Benchmark for Ba2Nb2TeO10 (Pbca)

Volume
- expt.: 14.90 Å³/atom (diffraction)
- calculated, r²SCANh: 14.97 Å³/atom
- calculated, r²SCAN: 15.07 Å³/atom
- calculated, r²SCAN+rVV10: 14.84 Å³/atom